DFT results

formula & symmetry & system & method & result & experiment \\
\hline
Ga16TeO24F6 & P-3 & - & r²SCAN+rVV10 & formation enthalpy -2.15 eV per atom & - \\
CsGaTi2O6 & Immm & - & HSE & calculated band gap Eg 4.73 eV & - \\
Sr2WO4(O2) & P2_1/c & - & HSE & calculated minimum vertical gap between the valence and conduction bands 4.59 eV; calculated SOC-corrected band gap 4.58 eV; ρ 5.13 g/cm^3; formation energy with respect to competing phases 59 meV/atom & - \\
Ba3GeO5 & I4/mcm & - & r²SCAN & G-modulus 39 GPa; E 101 GPa & - \\
EuCuSb & P6_3/mmc & - & r²SCAN+rVV10 & V/N 24.1 Å³/atom & - \\
BiAsTe3 & P2_1/m & - & r²SCAN+rVV10 & total magnetic moment per atom 0.00 μB per atom & - \\
GaCl2F & Immm & - & r²SCAN+rVV10 & ρ 3.50 g/cm^3; formation energy with respect to competing phases 19 meV/atom; crystal binding energy relative to isolated atoms 3.51 eV per atom & - \\
CaIn2S4 & Fddd & Cd substitutional on In (Cd_In) & the study of a defect (r²SCAN+rVV10, against HSE06's band edges, with one trapped carrier's self-interaction removed) & defect formation energy E_f (EF at midgap, most favorable chemical potentials) 0.72 eV & - \\
SnSi9 & C2/m & - & HSE & calculated band gap Eg 0.69 eV & - \\
alpha-BaAl2Ge2 & - & - & r²SCAN+rVV10 & total magnetic moment per atom 0.00 μB per atom & - \\
Lu2Cu2O2(OH)SeS & R-3m & - & r²SCAN+D4 & G-modulus 37 GPa; E 96 GPa & - \\
beta-Ag2MoO4 & - & - & HSE & calculated minimum vertical gap between the valence and conduction bands 3.59 eV; calculated SOC-corrected band gap 3.51 eV & optical gap 3.38 eV (the highest of five samples, the lowest being 3.30 eV, at an unstated temperature, by diffuse reflectance, on a powder) \\
tetragonal SrMoO4 & - & - & r²SCAN+rVV10 & total magnetic moment per atom 0.00 μB per atom & - \\
LaBiAl2O6 & Cmc2_1 & - & HSE & calculated band gap Eg 4.37 eV & - \\
Sc2Th2CN3 & R-3m & - & the RPA on formation and cohesion (on r²SCAN's orbitals) & RPA formation energy -1.32 eV per atom & - \\
CdBeS2(3 2 0) slab & Pna2_1 & - & r²SCAN & surface energy γ 0.48 J/m² & - \\